r2SCAN gives the strontium hafnium oxide SrHfO$_3$ [C2/m, #12] a calculated band gap of 4.29 eV. Experiment gives SrHfO3 (cubic perovskite, Pm-3m) a band gap of 6.1 eV.
HISS gives Ga$_5$P$_3$Sb$_2$ [R3m, #160] a calculated band gap of 0.59 eV.
HSE06 predicts that RuSbAs [P2$_1$/c, #14] has a calculated band gap of 0.00 eV.
WC predicts that the magnesium silver aluminum telluride Mg$_2$AgAlTe$_4$ [I$\bar{4}$2m, #121] has a calculated band gap of 1.62 eV.
HSE06 predicts that the barium strontium calcium arsenide BaSrCaAs$_2$ [Cmc2$_1$, #36] has a calculated band gap of 1.71 eV.
sX-LDA gives the tin mercury selenide SnHgSe$_2$ [P6$_3$mc, #186] a calculated band gap of 0.58 eV.
rev-vdW-DF2 gives ScPt$_2$Ag intermetallic [I4/mmm, #139] a calculated band gap of 0.00 eV.
HSE06 predicts that Au5Sn [C2/m] has a calculated band gap of 0.00 eV. Measurements on Au5Sn (R32) find a band gap of 0 eV (a metal, no gap).
HSE12 predicts that Ga$_3$In$_2$Bi$_5$ intermetallic [I$\bar{4}$m2, #119] (biaxially strained by +2.4% in the (100) plane, cell otherwise fixed) has a calculated band gap of 0.00 eV.
PBEsol+DMFT gives Mo3Cr [Pm-3n] a calculated band gap of 0.00 eV.
r2SCAN predicts that Nb$_2$VAl$_3$ intermetallic [C2/m, #12] has a calculated band gap of 0.00 eV.
HSE06 gives the scandium gallium nitride ScGa$_5$N$_6$ [P3m1, #156] a calculated band gap of 3.30 eV.
TPSS gives ScIr2In [Fm-3m] a calculated band gap of 0.00 eV.
HSE06 predicts that CaAg$_2$SiSe$_2$S$_2$ [C2, #5] has a calculated band gap of 1.27 eV.
HSE06@PBE predicts that the potassium sodium antimonide KNa$_2$Sb [Fm$\bar{3}$m, #225] has a calculated band gap of 1.45 eV. Experimentally, it has a band gap of 1.0 eV.
HSEsol predicts that the lead zinc mercury telluride Pb$_3$Zn$_2$HgTe$_6$ [C2/m, #12] (lattice parameters set to Pb$_3$Sn$_2$HgTe$_6$ values) has a calculated band gap of 0.00 eV.
HSE06 predicts that LaCuIn$_3$ intermetallic [I4mm, #107] has a calculated band gap of 0.00 eV.
PBEsol gives Ga$_2$Al$_3$As$_3$Sb$_2$ [Imm2, #44] ((001) biaxial strain, ε = +1.5%) a calculated band gap of 0.64 eV.
r²SCAN+SOC gives CdAt$_2$ [R$\bar{3}$m, #166] (at 0.5 GPa) a calculated band gap of 1.08 eV.
HSE06 gives CaB$_2$HfO$_6$ [R$\bar{3}$c, #167] ((0001) biaxial strain, ε = -3.6%) a calculated band gap of 6.89 eV.
EV93 predicts that Sr2CuO3 [Immm] (+1.2% biaxial strain in the (001) plane) has a calculated band gap of 0.00 eV. As measured, unstrained Sr2CuO3 (single-chain cuprate, Immm) has a band gap of 1.5 eV.
HSE06 gives TiPdIrAu intermetallic [I$\bar{4}$m2, #119] a calculated band gap of 0.00 eV.
HSE06 gives Mg2CdZnSe4 [R3m] (on the lattice of Mg2CdZnS4) a calculated band gap of 2.70 eV.
r2SCAN predicts that the cesium lithium antimonide CsLi$_2$Sb [R$\bar{3}$m, #166] has a calculated band gap of 0.92 eV.